| Compound | Symmetry | Case | Method | Atomic volume [Å³ per atom] | lab value |
|---|---|---|---|---|---|
| Th2NS | R-3m | - | DFT-r2SCAN | 20.2 | - |
| Bi6Cu2ThO8I2Cl6 | I4/mmm | - | HSE06+D3 | 18.6 | - |
| UHfC2 | R-3m | - | DFT-r2SCAN | 13.9 | - |
| As4O8 | C2/c | - | r²SCAN+rVV10 | 14.6 | As4O8 (Pnma): volume 13.63 Å³/atom (diffraction) |
| V5O8(PO4)3 | P4/n | - | DFT-r2SCAN | 11.7 | - |
| ordered Al2PI1.625Br1.375 | P1 | - | DFT-r2SCAN | 30.7 | - |
| Nb3Te4Se2 | C2/m | - | rev-vdW-DF2 | 25.0 | - |
| ordered Cs2Ba0.5Sr0.5ThO4 | C2/m | - | DFT-r2SCAN | 21.7 | - |
| CrVO4-type titanium orthosilicate | - | - | DFT-r2SCAN | 10.9 | - |
| CaCo7Si3 | P4/nmm | - | DFT-r2SCAN | 12.8 | - |
| K2ZnS2 | Ibam | - | DFT-HSE06 | 26.6 | - |
| sinhalite (MgAlO(BO3)) | - | - | DFT-r2SCAN | 8.9 | volume 8.66 Å³/atom (diffraction) |
| CuRu2I6 | Cm | - | DFT-r2SCAN | 29.8 | - |
| Zr8Si8Sb3AsTe4 | Cmm2 | - | DFT-r2SCAN | 20.4 | - |
| LiBaTeI | P-3m1 | - | r²SCAN+rVV10 | 38.5 | - |
| Hf2MnOs | Fm-3m | - | DFT-r2SCAN | 17.0 | - |
| Nb3Pd7Te2 | P-4m2 | - | DFT-r2SCAN | 19.3 | - |
| Ir3PtP2 | I41md | - | DFT-r2SCAN | 14.4 | - |
| Al2TaV3O13 | C2/m | - | DFT-r2SCAN | 11.5 | - |
| RhPt6Ge | I4mm | - | DFT-r2SCAN | 15.4 | - |
| Mg16ReSb7N24 | Pm | nonmagnetic calculation | r²SCANh | 13.4 | - |
| Ba8Cu6I2O15 | Fm-3m | - | r²SCAN+U | 16.5 | - |
| Mg2Ti3Pd23 | R-3m | - | DFT-r2SCAN | 14.9 | - |
| KBa4SiS4 | Pban | - | DFT-r2SCAN | 32.8 | - |